First-principles data

At the r²SCAN level, Cs6RbKAu4P4 (Cm) shows an average volume per atom of 34 Å3/atom.

At the MACE-MPA-0 (machine-learned potential) level, Rh4NiPdZn6 (No. 139) shows an average volume per atom of 14 Å3/atom.

At the PBEsol level, GaAl2N2P (No. 8) shows an average volume per atom of 14 Å3/atom.

According to r²SCAN, TiTaO4 (No. 13) has an average volume per atom of 11 Å3/atom.

At the PET-OMAD-S (machine-learned potential) level, V8Au (I4/mmm) shows an average volume per atom of 13 Å3/atom.

At the optB88-vdW level, Cs2BaZnCdS4 (No. 8) shows an average volume per atom of 31 Å3/atom.

At the MACE-MPA-0 (machine-learned potential) level, Pd3Ge4 (No. 166) shows an average volume per atom of 18 Å3/atom.

At the HSE06 level, Ta3W5 (No. 229) shows an average volume per atom of 16 Å3/atom.

At the r²SCAN level, W6Mo (No. 12) shows an average volume per atom of 16 Å3/atom.

According to rVV10, VSe2 (vanadium diselenide) (No. 160) has an average volume per atom of 21 Å3/atom.

At the r²SCAN level, SnPb3HgSe5 (No. 8) (remark: doubtful: the cells may differ in a second way, such as a distortion that only some of them made, so their differences needn't come from the stated change) shows an average volume per atom of 28 Å3/atom.

According to MACE-MPA-0 (machine-learned potential), Sn3SiO8 (C222) has an average volume per atom of 13 Å3/atom.

According to PBEsol, ScRhAu2 (No. 139) has an average volume per atom of 16 Å3/atom.

At the PET-MAD-S 1.6 (machine-learned potential) level, Fr3Cu3Sb2 (R-3m) shows an average volume per atom of 35 Å3/atom.

According to r²SCAN, Fr6Rb2Cu5Ag3 (No. 69) has an average volume per atom of 41 Å3/atom.

According to PET-OMAD-S (machine-learned potential), AgTeSe4 (No. 13) (remark: doubtful: it relaxed to a cell whose proportions differ from the given one's by over 8%) has an average volume per atom of 26 Å3/atom.

According to PET-OMAD-S (machine-learned potential), Nb2In5 (P4/mbm) has an average volume per atom of 21 Å3/atom.

At the rigid-ion Morse (force field) level, MgAl2O4 (Cmcm) shows an average volume per atom of 9 Å3/atom. Experimentally, MgAl2O4 (Fd-3m) has a volume of 9.45 Å³/atom (diffraction).

At the HSE06 level, MoIr2Co (Ama2) shows an average volume per atom of 13 Å3/atom.

According to PET-OMat-S (machine-learned potential), IrAg2CuAl4 (No. 156) has an average volume per atom of 16 Å3/atom.

According to MACE-MPA-0 (machine-learned potential), WAs (No. 109) has an average volume per atom of 16 Å3/atom.

According to SevenNet-0 (machine-learned potential), SnSiO4 (No. 7) has an average volume per atom of 19 Å3/atom.

At the r2SCAN+D3(BJ)-ATM level, Cu2HgGeS2Se2 (No. 42) shows an average volume per atom of 21 Å3/atom.

At the r²SCAN level, Ti3In3Al2 (No. 189) shows an average volume per atom of 18 Å3/atom.

At the rVV10 level, HRhS2 (No. 31) shows an average volume per atom of 16 Å3/atom.

According to r2SCAN+rVV10+SOC, La2InGa (No. 123) has an average volume per atom of 28 Å3/atom.

According to EAM (force field), Fe3Co3Ni2 (No. 69) has an average volume per atom of 11 Å3/atom.

According to PBEsol, TaPd2 (I4/mmm) has an average volume per atom of 16 Å3/atom. Measurements on TaPd2 (Immm) find a volume of 15.36 Å³/atom (diffraction).

According to MACE-MPA-0 (machine-learned potential), RuFeIr4 (No. 47) has an average volume per atom of 14 Å3/atom.

At the CAM-B3LYP level, ilmenite-type magnesium metastannate shows an average volume per atom of 11 Å3/atom.

At the PBEsol level, SrNiRuGe2 (No. 22) (remark: doubtful: it relaxed to a cell whose proportions differ from the given one's by over 8%) shows an average volume per atom of 18 Å3/atom.

At the PBEsol level, Ir2CoPt (No. 160) shows an average volume per atom of 14 Å3/atom.